Computed values

triclinic C7H11NO5 (P-1), +2% [010] uniaxial strain by rVV10 -> volume 9 Å³/atom; vs measured: unstrained C7H11NO5 (P-1): volume 9.05 Å³/atom (295 K, diffraction)
hexagonal Ag2 Ba1 Ge3 (P6/mmm) by HSE06 -> lowest optical phonon at the zone centre (negative if imaginary) 39.59 cm⁻¹
Ta3Mo2CN4 (P3m1) by PET-OMat-S (machine-learned potential) -> bulk modulus 345 GPa
BaCaSi4 (P6/mmm) by HSEsol -> calculated band gap 0.0 eV
trigonal Ni3 Pt2 Si4 (P3m1) by r2SCAN+rVV10 -> density of states within about 0.2 eV of the Fermi level 0.446 states/eV per atom
trigonal F6 Zn1 Zr1 (P-31c), keeping the ZnTiF6 lattice by OFR2 -> calculated smallest direct gap 5.796 eV
cubic Mn1 Pd4 Sc1 (F-43m) by SevenNet-0 (machine-learned potential) (remark: without LO-TO splitting) -> highest zone-center phonon frequency 321 cm-1
Rb2GeH5F (I4mm) by SCAN -> hole mass (harmonic mean over directions) 1.308 m_e
tetragonal Ca1 Fe1 Ge1 O6 Sr1 (P4/nmm) by HSE06 -> largest spin moment on one atom 3.625 μB
hexagonal Cu1 Se1 Tl1 (P63/mmc) by r2SCAN -> elastic constant C44 16.82 GPa, Poisson's ratio (Hill average) 0.309, longitudinal speed of sound in a polycrystal 3.070 km/s, transverse speed of sound in a polycrystal 1.613 km/s, elastic Debye temperature 186.5 K
monoclinic As1 Bi2 O8 Ta1 (P2/c) by HSE06 -> calculated smallest direct gap 4.895 eV
tetragonal Au1 Cs5 O2 Se1 (P4/mmm), keeping the Cs5AuO2Te lattice by PBEsol -> calculated smallest direct gap 1.246 eV
cubic As1 Zn4 (Pm-3m) by HSE06 -> density of states within about 0.2 eV of the Fermi level 0.262 states/eV per atom
orthorhombic Al8 Co4 Ir1 Ni2 Pt1 (Fmm2), keeping the Ru4IrPtNi2Al8 lattice by r2SCAN -> reflectance at 589 nm 43.73 %, refractive index at 589 nm 2.328, extinction coefficient at 589 nm 2.339, refractive index at 193 nm 2.029, extinction coefficient at 193 nm 2.293
trigonal Co2 Ni3 Pt1 (P3m1), -3.6% (0001) biaxial strain, out-of-plane dimension fixed by MACE-MPA-0 (machine-learned potential) -> energy relative to the unstrained cell 58.21 meV/atom, mean in-plane stress, positive in tension -24.07 GPa
Y3ScO6 (R3), +1.6% uniaxial strain along [0001], other dimensions held by HSE06 -> calculated smallest direct gap 6.406 eV, energy relative to the unstrained cell 2.157 meV/atom, uniaxial stress, positive in tension 3.149 GPa
Zr2Pt2Se7Te (P3m1) by rev-vdW-DF2 -> volume 24 Å³/atom
tetragonal Hf1 Pd9 Sn2 (P4/mmm) by BEEF-vdW -> density of states within about 0.4 eV of the Fermi level 0.258 states/eV per atom
tetragonal Pt4 S1 (P-421c) by rMS-RPBEl -> volume 15 Å³/atom
rhombohedral La2 O6 Sr1 Zr1 (R-3) by r2SCAN -> hole mass (harmonic mean over directions) 1.753 m_e
trigonal Br6 Ge1 Mn2 (P-31m) by PBEsol+DMFT -> largest lasting moment of a d shell in the paramagnet 4.869 μB, largest instantaneous moment of a d shell 4.881 μB
hexagonal Co3 Ge1 Hf3 Si2 (P-6) by r2SCAN -> density 10.80 g/cm³, mean distance to the nearest neighbour 2.498 Å, lattice constant a 6.263 Å, lattice constant c 3.805 Å, mean distance from the Hf site to its 15 nearest neighbours 2.929 Å
monoclinic Mo3 S7 Se1 V1 (Cm), uniaxial [001] strain of -3%, laterally clamped by GFN1-xTB (tight binding) -> density of states within about 0.4 eV of the Fermi level 0.549 states/eV per atom
cubic Ta (Fd-3m) by HSE12 -> density of states within about 0.2 eV of the Fermi level 0.574 states/eV per atom